MS2 predicts that trigonal WReSeTe3 [P3m1, no. 156] has a density of states within about 0.2 eV of the Fermi level of 0.529 states/eV per atom. PBEsol predicts that rhombohedral Ni4AgCuSn2 [R-3m, no. 166] (+2.25% axial strain along [0001] at fixed cross-section) has a mean distance to the nearest neighbour of 2.562 Å, a shortest distance from Sn to its first shell of neighbours of 2.559 Å and a longest distance from Sn to its first shell of neighbours of 3.028 Å. PBE gives orthorhombic HfTa3O8 [Cmmm, no. 65] (remark: doubtful) a density of states within about 0.4 eV of the Fermi level of 0.809 states/eV per atom. PBEsol gives Sr2RuPbO6 [P4/mmm] (on the lattice of Ba2RuPbO6) a mean distance to the nearest neighbour of 2.184 Å and a mean distance from the Sr site to its 12 nearest neighbours of 2.960 Å. PBEsol predicts that cubic ErGa3 [Pm-3m, no. 221] (10 GPa) has a volume of 16.2 Å³ per atom. As measured, ErGa3 (Pm-3m) at ambient pressure has a volume of 18.67 Å³/atom (diffraction). r2SCAN gives a sheet of Nb2S3Se (+2.4% biaxial strain in its plane) a density of states within about 0.2 eV of the Fermi level of 0.746 states/eV per atom, an energy relative to the unstrained cell of 16.33 meV/atom and a mean in-plane stress, positive in tension of 3.176 N/m. LDA gives tetragonal ordered MgSn0.5Si0.5N2 [I-4, no. 82] (uniaxial strain ∥ [001]: +0.8%) a hole mass (harmonic mean over directions) of 1.095 m_e, an energy relative to the unstrained cell of 0.200 meV/atom and a uniaxial stress, positive in tension of 0.718 GPa. PBEsol gives monoclinic AlB5N4Sb2 [Cm, no. 8] a volume of 13.8 Å³ per atom. LDA predicts that monoclinic NbSnS2Se2 [P2/m, no. 10] (under biaxial strain of -2.4% in the (100) plane) (remark: doubtful) has an energy relative to the unstrained cell of 9.068 meV/atom. LDA gives orthorhombic PbSnSSe [Pmm2, no. 25] (uniaxial strain ∥ [001]: -1.5%) an energy relative to the unstrained cell of 0.858 meV/atom and a uniaxial stress, positive in tension of -0.745 GPa. LDA gives As [P4/mmm] a density of states within about 0.4 eV of the Fermi level of 0.353 states/eV per atom and an energy relative to the Pm-3m structure of -2.54 meV/atom. GW (G0W0@PBE) predicts that monoclinic ordered Ga0.5Al0.5P0.25As0.75 [Cm, no. 8] has a calculated band gap of 1.89 eV. r2SCAN0 gives MgSnO2 [Imma] a calculated band gap of 3.29 eV. AM05 gives Ba2ZrSnO6 [P4/mmm] a volume of 14.5 Å³ per atom. MACE-MPA-0 (machine-learned potential) predicts that hexagonal AuAg2Sb [P-6m2, no. 187] has a bulk modulus of 70 GPa. PBEsol predicts that rhombohedral ordered Cs0.5Li0.5NbO3 [R3m, no. 160] has a hole mass (harmonic mean over directions) of 1.846 m_e. PBEsol predicts that tetragonal LuMn4Al8 [I4/mmm, no. 139] has a density of states within about 0.4 eV of the Fermi level of 0.667 states/eV per atom. LAK gives trigonal TaAl5C4Si2 [P-3m1, no. 164] a density of states within about 0.4 eV of the Fermi level of 0.214 states/eV per atom. r2SCAN gives tetragonal ordered Ba0.5Sr0.5HfO3 [P4/mmm, no. 123] a lattice constant a of 4.134 Å, a lattice constant c of 8.268 Å, a density of 7.965 g/cm³ and a mean distance to the nearest neighbour of 2.229 Å. rev-vdW-DF2 predicts that trigonal ordered InSe0.75S0.25 [P3m1, no. 156] has a formation energy of -0.51 eV per atom. r2SCAN predicts that L12 PtNi3 has a density of states within about 0.2 eV of the Fermi level of 1.219 states/eV per atom, a spin polarisation near the Fermi level of -79.44 % and a largest spin moment on one atom of 0.874 μB. PBE predicts that hexagonal HfMn6Sn6 [P6/mmm, no. 191] (under biaxial strain of -1.5% in the (0001) plane) has a net magnetic moment of 1.00 μB per atom. PET-OMat-S (machine-learned potential) predicts that rhombohedral CdSnSeTe [R3m, no. 160] (remark: without LO-TO splitting) has a highest zone-center phonon frequency of 144 cm⁻¹. PBE gives tetragonal ordered Na0.5Li0.5BO2 [I-4, no. 82] (1.5 GPa) a calculated band gap of 6.82 eV.